formula  symmetry  method  theoretical smallest direct gap [eV]  measured
ThH2Br2  No. 164  DFT-HSE06  3.68  -
Ra2BiNbO6  No. 87  DFT-HSE06  3.37  -
AlGeS3  No. 148  DFT-HSE06  3.12  -
CdAlSbTe  No. 31  DFT-r2SCAN  1.49  -
orthorhombic PbO  -  DFT-HSE06  3.16  PbO (P4/nmm): smallest direct gap 2.84 eV (300 K, optical absorption)
GeBr5Cl  No. 5  rev-vdW-DF2  1.40  -
Hg2SeCl2  No. 119  DFT-r2SCAN  0.72  -
Li3AgNb4O12  No. 146  DFT-HSE06  4.05  -